PET-OMAD-S (machine-learned potential) gives CdGeP₂ chalcopyrite (under biaxial strain of +2.4% in the (110) plane) a volume of 22.8 Å³/atom. In the lab, unstrained CdGeP2 (I-42d) shows a volume of 22.15 Å³/atom (diffraction). PBEsol predicts that Co₂PdGeSi₂ (space group P4/mmm, #123) has a volume of 12.1 Å³/atom.